DFT results

CMo3N5Ti3 (No. 156) by r²SCAN => mean atomic volume 10 Å³/atom
Mo13Nb3 (No. 38), at a pressure of 10 GPa by r²SCAN => mean atomic volume 15 Å³/atom
NiAs-type BeTe (No. 194), at a pressure of 10 GPa by SCAN => mean atomic volume 17 Å³/atom
rock-salt CdTe (No. 225), [001] axis strained uniaxially by +1.6% by CHGNet 0.3.0 (machine-learned potential) => mean atomic volume 29 Å³/atom; vs experiment: unstrained CdTe (F-43m): volume = 34.01 Å³/atom (diffraction)
ordered Mg0.5Cd0.5SiAs2 (No. 42) by r²SCAN => mean atomic volume 24 Å³/atom
Mn3Zr5 (No. 123) by GGA-PBEsol => mean atomic volume 17 Å³/atom
Bi2Ga3P (No. 123) by HSE => mean atomic volume 23 Å³/atom
CoGe2Ni2W (No. 99) by HISS => mean atomic volume 13 Å³/atom
Mn2SiV (No. 123), +1.5% biaxial strain parallel to (001) by vdW-DF2 => mean atomic volume 12 Å³/atom
MgCd3S4 (R3m) by vdW-DF-C09 => mean atomic volume 25 Å³/atom
Al3N2As (I-4m2), +0.75% biaxial strain in the (001) plane by GGA-PBEsol => mean atomic volume 14 Å³/atom
BeCdMgS4Sn (No. 82) by r²SCAN => mean atomic volume 23 Å³/atom
La2Ru3CoAl4 (P-4m2) by HSE12s => mean atomic volume 19 Å³/atom
SiZr2 (No. 129) by PET-MAD-S 1.6 (machine-learned potential) => mean atomic volume 20 Å³/atom; vs experiment: SiZr2 (I4/mcm): volume = 19.29 Å³/atom (diffraction)
Pb2HgO2Cl2 (C2/m) by LDA => mean atomic volume 21 Å³/atom
O11Ta2Y4 (No. 2) by GGA-PBEsol (remark: doubtful: the cell isn't fully relaxed) => mean atomic volume 12 Å³/atom